Calculated properties

Crystal  Symmetry  Functional  Mean atomic volume [A^3/atom]  experimental value
Al1 Ga1 Mg1 Se4  I-4, No. 82  r2SCAN+rVV10  25.1  -
Pb1 S2 Sn1  Pmc21, No. 26  r2SCAN+rVV10  25.2  -
Ca1 Cu1 Lu1 S3  Cmcm, No. 63  HSE  20.1  -
X2 phase yttrium oxyorthosilicate  -  PBE0  13.4  volume = 13.32 Å³/atom (diffraction)
MgZrO3 (magnesium zirconium trioxide)  R3c, No. 161  r²SCAN  11.5  -
FeNi7  Fm-3m  r²SCAN  10.7  -
La1 Pt1 Sb1  F-43m, No. 216  r²SCAN  26.7  -
Mn1 O6 Sn1 Te1  P321, No. 150  r2SCAN+U  12.0  -
Ag1 In1 S4 Si1  I-4, No. 82  r²SCAN  24.2  -
Ag2 Ga2 S1 Se3  C2, No. 5  r²SCAN  23.9  -
Ge3 Mg2 O8  C2/m, No. 12  r²SCAN  10.3  -
Ir1 N1 Zr3  Cmcm, No. 63  r²SCAN  16.9  -
CaLaPt  Pnma  r²SCAN  27.9  -
Cd5 Se4 Te1  I-4, No. 82  r²SCAN  30.0  -
6H-Ba3CaRu2O9  -  r²SCAN  14.7  volume = 14.64 Å³/atom (diffraction)
SrPb2SnTe4  P4/mmm  r²SCAN  35.1  -
MnRhGe  Ima2  r²SCAN  14.7  volume = 14.71 Å³/atom (diffraction)
Cu2 Se2 Sr1  P-3m1, No. 164  r²SCAN  21.0  -
H10 La4 Sr1  R-3m, No. 166  r²SCAN  15.4  -
Nb1 Te5  Cmcm, No. 63  rev-vdW-DF2  31.1  -
O10 Sn4 Ti1  P-1, No. 2  r²SCAN  11.8  -
AlGeSe3  P-31m  rev-vdW-DF2  23.7  -
B2 Be1 C2  Pmmn, No. 59  r²SCAN  7.8  -
Bi1 In2  P63/mmc, No. 194  r²SCAN  29.0  -